Calculated properties

Calculations on Sr₄PtO₆ (space group #167) with DFT (r2SCAN) yield a high-frequency dielectric constant of 4.25, an ε_ion of 9.72, an optical index n of 2.06, a n_max − n_min of 0.058, a reflectance R (hν < Eg) of 0.120 and an αel of 20.3 Å³ per formula unit.
Calculations on Ag₂CdSiS₄ (space group #121) with hybrid DFT (HSE06) yield a high-frequency dielectric constant of 5.44, an optical index n of 2.33, a n_max − n_min of 0.025, a reflectance R (hν < Eg) of 0.160 and an αel of 25.4 Å³ per formula unit.
Calculations on rock-salt magnesium oxide with DFT (r2SCAN) yield a high-frequency dielectric constant of 3.00, an ε_ion of 6.76, an optical index n of 1.73, a n_max − n_min of 0.000, a reflectance R (hν < Eg) of 0.072 and an αel of 1.77 Å³ per formula unit. Experimentally, MgO (Fm-3m) has an electronic permittivity of 3 (square of refractive index) and a refractive index of 1.736 (fcc, at 589 nm).
With hybrid DFT (HSE06), we obtain for Ca₁₀(PO₄)₆Se (space group #147) a high-frequency dielectric constant of 2.88, an optical index n of 1.70, a n_max − n_min of 0.006, a reflectance R (hν < Eg) of 0.067 and an αel of 49.0 Å³ per formula unit.
With r2SCAN+U and HSE06, we obtain for Sr₂AlVO₅ (space group #46) a high-frequency dielectric constant of 3.63, an ε_ion of 9.78, an optical index n of 1.91, a n_max − n_min of 0.127, a reflectance R (hν < Eg) of 0.097 and an αel of 13.1 Å³ per formula unit.
With hybrid DFT (HSE06), we obtain for cubic hafnium pyrophosphate (space group #205) a high-frequency dielectric constant of 2.56, an optical index n of 1.60, a n_max − n_min of 0.000, a reflectance R (hν < Eg) of 0.053 and an αel of 12.2 Å³ per formula unit.
With hybrid DFT (HSE06), we obtain for SrAgSeF (space group P4/nmm) a high-frequency dielectric constant of 4.93, an optical index n of 2.22, a n_max − n_min of 0.246, a reflectance R (hν < Eg) of 0.144 and an αel of 10.9 Å³ per formula unit.
With r2SCAN and r2SCAN+rVV10, we obtain for SnGeSe2 (space group Pmc21) a high-frequency dielectric constant of 14.2, an ε_ion of 13.1, an optical index n of 3.77, a n_max − n_min of 0.206, a reflectance R (hν < Eg) of 0.337 and an αel of 19.7 Å³ per formula unit.
Calculations on MgTi2O5 (space group Cmc21) with DFT (r2SCAN) yield a high-frequency dielectric constant of 4.89, an ε_ion of 27.9, an optical index n of 2.21, a n_max − n_min of 0.123, a reflectance R (hν < Eg) of 0.142 and an αel of 12.2 Å³ per formula unit. Measurements on MgTi2O5 (Cmcm) find a refractive index of 2.23 (at 589 nm, greatest principal value).
Calculations on ferroelectric sodium nitrite with hybrid DFT (HSE06) yield a high-frequency dielectric constant of 2.13, an optical index n of 1.46, a n_max − n_min of 0.278, a reflectance R (hν < Eg) of 0.035 and an αel of 3.38 Å³ per formula unit. As measured, NaNO2 (Imm2) has a refractive index of 1.4036 (single crystal, at 1065 nm, middle principal value).
Calculations on strontium lanthanum gallate (space group #107) with DFT (r2SCAN) yield a high-frequency dielectric constant of 4.21, an ε_ion of 22.4, an optical index n of 2.05, a n_max − n_min of 0.039, a reflectance R (hν < Eg) of 0.119 and an αel of 11.5 Å³ per formula unit. In experiments on SrLaGaO4 (tetragonal, I4/mmm), the electronic permittivity is 4.02 (along c, infrared reflectance). In experiments on SrLaGaO4 (alloy, I4/mmm), the refractive index is 2.0189 (in the basal plane, ellipsometry at 488 nm).
Calculations on Sr₃CaS₄ (space group #65) with r2SCAN and r2SCAN+rVV10 yield a high-frequency dielectric constant of 4.38, an ε_ion of 6.19, an optical index n of 2.09, a n_max − n_min of 0.001, a reflectance R (hν < Eg) of 0.125 and an αel of 26.4 Å³ per formula unit.
With r2SCAN+U and HSE06, we obtain for CrV(PO₄)₂F₂ (space group #2) a high-frequency dielectric constant of 4.10, an ε_ion of 12.2, an optical index n of 2.02, a n_max − n_min of 0.450, a reflectance R (hν < Eg) of 0.115 and an αel of 19.8 Å³ per formula unit.
Calculations on Ba₃Er₂O₅Cl₂ (space group #139) with hybrid DFT (HSE06) yield a high-frequency dielectric constant of 3.49, an optical index n of 1.87, a n_max − n_min of 0.012, a reflectance R (hν < Eg) of 0.091 and an αel of 25.8 Å³ per formula unit.
With hybrid DFT (HSE06), we obtain for GdTa₇O₁₉ (space group #188) a high-frequency dielectric constant of 4.68, an optical index n of 2.16, a n_max − n_min of 0.058, a reflectance R (hν < Eg) of 0.135 and an αel of 43.9 Å³ per formula unit.
With DFT (r2SCAN), we obtain for K₃ReO₂(CN)₄ (space group #2) a high-frequency dielectric constant of 2.50, an ε_ion of 2.58, an optical index n of 1.58, a n_max − n_min of 0.109, a reflectance R (hν < Eg) of 0.051 and an αel of 21.3 Å³ per formula unit.
With hybrid DFT (HSE06), we obtain for MgMn(CO₃)₂ (space group #148) a high-frequency dielectric constant of 2.83, an optical index n of 1.68, a n_max − n_min of 0.193, a reflectance R (hν < Eg) of 0.065 and an αel of 8.86 Å³ per formula unit.
Calculations on MgGaAlTe₂Se₂ (space group #1) with r2SCAN and r2SCAN+rVV10 yield a high-frequency dielectric constant of 6.33, an ε_ion of 2.64, an optical index n of 2.52, a n_max − n_min of 0.097, a reflectance R (hν < Eg) of 0.186 and an αel of 30.5 Å³ per formula unit.
With DFT (r2SCAN), we obtain for Ba₃SrSn₂O₆ (space group #164) (remark: has imaginary modes) a high-frequency dielectric constant of 4.41, an optical index n of 2.10, a n_max − n_min of 0.033, a reflectance R (hν < Eg) of 0.126, an αel of 30.6 Å³ per formula unit and a maximum polar-mode LO frequency ωLO of 666 cm⁻¹.
With DFT (r2SCAN), we obtain for Bi₃O₂F₅ (space group #62) (remark: has imaginary modes) a high-frequency dielectric constant of 3.96, an optical index n of 1.99, a n_max − n_min of 0.066, a reflectance R (hν < Eg) of 0.110, an αel of 17.4 Å³ per formula unit and a maximum polar-mode LO frequency ωLO of 541 cm⁻¹.
With r2SCAN and r2SCAN+rVV10, we obtain for HgCdTe₂ (space group #60) a high-frequency dielectric constant of 8.83, an ε_ion of 5.36, an optical index n of 2.97, a n_max − n_min of 0.341, a reflectance R (hν < Eg) of 0.246 and an αel of 22.9 Å³ per formula unit.
With hybrid DFT (HSE06), we obtain for K₂ZnCr₄O₁₄·2H₂O (space group #2) a high-frequency dielectric constant of 2.86, an optical index n of 1.69, a n_max − n_min of 0.136, a reflectance R (hν < Eg) of 0.066 and an αel of 33.2 Å³ per formula unit.
Calculations on In₃SeF₇ (space group #156) with r2SCAN and r2SCAN+rVV10 yield a high-frequency dielectric constant of 2.39, an ε_ion of 2.51, an optical index n of 1.54, a n_max − n_min of 0.090, a reflectance R (hν < Eg) of 0.046 and an αel of 17.2 Å³ per formula unit.
With hybrid DFT (HSE06), we obtain for Mg₃CdTe₄ (space group #215) a high-frequency dielectric constant of 5.44, an optical index n of 2.33, a n_max − n_min of 0.000, a reflectance R (hν < Eg) of 0.160 and an αel of 38.4 Å³ per formula unit.